PBE+D3(BJ) gives As1 Bi1 Cl1 Cu1 (space group R3m) (pressure: 4 GPa) a volume of 24.3 Å3/atom. PET-OMAD-S (machine-learned potential) gives MgZnW2O8 (space group P2) (+1% biaxial strain in the (001) plane) a strain-induced change in total energy of 1.539 meV/atom and an average in-plane stress (tensile positive) of 2.201 GPa. PBE gives B3 AlP (-1.6% biaxial strain parallel to (001)) (remark: without LO-TO splitting) a highest optical phonon frequency at Γ of 439 cm^-1. Measurements on unstrained AlP (zincblende, F-43m) find a zone-centre TO phonon of 54.5 meV. PBE predicts that a nanosheet of Se2 Ta1 (-1% in-plane uniaxial strain perpendicular to the shortest lattice vector) has a density of states N(E) averaged over approximately E_F ± 0.2 eV of 0.798 states/eV per atom, a strain-induced change in total energy of 0.889 meV/atom and a uniaxial stress as force per unit width (positive for tension) of -0.875 N/m. PBEsol gives PtAgCu2 (space group P2/m) (+2% biaxial strain in the (001) plane) a density of states N(E) averaged over approximately E_F ± 0.2 eV of 0.330 states/eV per atom, an average Fermi velocity of 7.586 10⁵ m/s, a strain-induced change in total energy of 9.756 meV/atom and an average in-plane stress (tensile positive) of 5.429 GPa. GW (G₀W₀@PBE) gives wurtzite SnC (space group P63mc) (-0.75% biaxial strain in the (0001) plane) a calculated bandgap energy of 1.28 eV. optB88-vdW gives a sheet of BiCl3 a CBM depth below vacuum of 4.68 eV. PET-MAD-S 1.6 (machine-learned potential) predicts that ordered CdBr1.5I0.5 (space group P-6m2) (remark: without LO-TO splitting) has a highest optical phonon frequency at Γ of 186 cm^-1. PBEsol gives S2 V1 (space group Pbcn) a calculated bandgap energy of 0.00 eV. PBE+D3(BJ) gives Pt3 Se8 Ta1 (space group P2/m) (+3.6% biaxial strain parallel to (100)) a strain-induced change in total energy of 20.75 meV/atom and an average in-plane stress (tensile positive) of 4.436 GPa. PBE+D3(BJ) predicts that ordered InTe0.25Se0.625S0.125 (space group Pm) (remark: doubtful: the gap is so narrow that the bands may be inverted) has a conduction-band effective mass of 0.07 m_e. PBE+D3(BJ) predicts that thortveitite-type Mg2P2O7 has a m_h* (harmonic average over directions) of 2.201 m_e. PBEsol predicts that Al3 W1 (space group I4/mmm) has a softest optical mode frequency at q = 0 (negative if unstable) of 187.3 cm^-1. PET-MAD-S 1.6 (machine-learned potential) predicts that ordered Hf0.2Zr0.8N (space group I4/m) (-1% [001] uniaxial strain) has a volume of 12.0 Å3/atom. PET-OMat-S (machine-learned potential) predicts that C2 Si1 Zr1 (space group P3m1) (P3m1-type order, 38% pairs of dissimilar atoms) has a volume of 13.5 Å3/atom. PBE+D3(BJ) predicts that Sb1 Se4 V1 (space group P-6m2) (-1% biaxial strain parallel to (0001)) has a density of states N(E) averaged over approximately E_F ± 0.2 eV of 0.434 states/eV per atom, a DOS spin polarization near E_F of -27.42 %, a maximum spin magnetic moment on a single atom of 0.947 μ_B, a strain-induced change in total energy of 2.058 meV/atom and an average in-plane stress (tensile positive) of -1.363 GPa. r2SCAN gives In5AlAs6 (space group Cm) a calculated density of 5.296 g/cm³, a mean nearest-neighbour distance of 2.579 Å, a unit-cell edge length a of 18.57 Å, a lattice parameter b of 4.268 Å, a unit-cell parameter c of 8.540 Å and a conventional unit cell angle β of 103.3 deg. LDA gives a nanosheet of C (+1% in-plane uniaxial strain perpendicular to the shortest lattice vector) (remark: doubtful: the k-mesh, or the interpolation on it, may be too coarse; without LO-TO splitting) a highest optical phonon frequency at Γ of 1600 cm^-1. PBE gives Al1 Ga2 In3 P6 (space group Cm) a calculated density of 4.096 g/cm³, a mean nearest-neighbour distance of 2.433 Å, a unit-cell edge length a of 15.02 Å, a lattice parameter b of 4.039 Å, a unit-cell parameter c of 9.674 Å and a conventional unit cell angle β of 105.8 deg. LAK gives MgSnO2 (space group P21/m) (+1% uniaxial strain along [010]) a conduction-band effective mass of 0.69 m_e. MACE-MPA-0 (machine-learned potential) gives Ca1 Mg1 O1 S1 (space group R3m) a softest optical mode frequency at q = 0 (negative if unstable) of 129.4 cm^-1. GLLB-SC predicts that Ga8P3As3Sb2 (space group Pm) (+5.4% shear strain between [001] and [010]) has a calculated minimum vertical band gap of 0.403 eV. PBEsol predicts that Bi2 In2 Ni3 (space group C2/m) (+4.5% biaxial strain parallel to (100)) has a density of states N(E) averaged over approximately E_F ± 0.2 eV of 0.582 states/eV per atom, a strain-induced change in total energy of 25.38 meV/atom and an average in-plane stress (tensile positive) of 4.437 GPa. PET-OMat-S (machine-learned potential) predicts that Ba1 O3 Ti1 (space group Pm-3m) (fixed PbTiO3 cell) has a softest optical mode frequency at q = 0 (negative if unstable) of -160.4 cm^-1. EAM (force field) gives Al2 Ni1 (space group P-3m1) (-1.6% [0001] uniaxial strain) a volume of 13.3 Å3/atom. PBE predicts that Co2 P1 (space group Fm-3m) (+2.25% equibiaxial strain in (001), other strain components zero) (remark: doubtful) has a density of states N(E) averaged over approximately E_F ± 0.2 eV of 0.552 states/eV per atom. PET-MAD-S 1.6 (machine-learned potential) gives Si4CSn3 (space group Pm) (+3% uniaxial strain along [010]) a volume of 22.2 Å3/atom. PBEsol gives GaAl4Sb5 (space group Imm2) (+0.75% biaxial strain in the (100) plane) a volume of 29.5 Å3/atom. PBEsol gives Al1 Bi1 Pd6 (space group P4/mmm) (-1% [001] uniaxial strain) a volume of 15.5 Å3/atom. PBEsol predicts that HfZrSi2O8 (space group I-4m2) has a volume of 10.8 Å3/atom. GFN1-xTB (tight binding) gives C1 Si1 (space group R-3m) a volume of 12.1 Å3/atom. Experiment gives C1 Si1 (24-layer polytype, R3m) a volume of 10.37 Å³/atom (diffraction). PBE gives α-AgAlO2 a softest optical mode frequency at q = 0 (negative if unstable) of -63.02 cm^-1, an orientationally averaged electronic relative permittivity ε_r,∞ of 5.860 and a n_∞ (orientational average) of 2.421.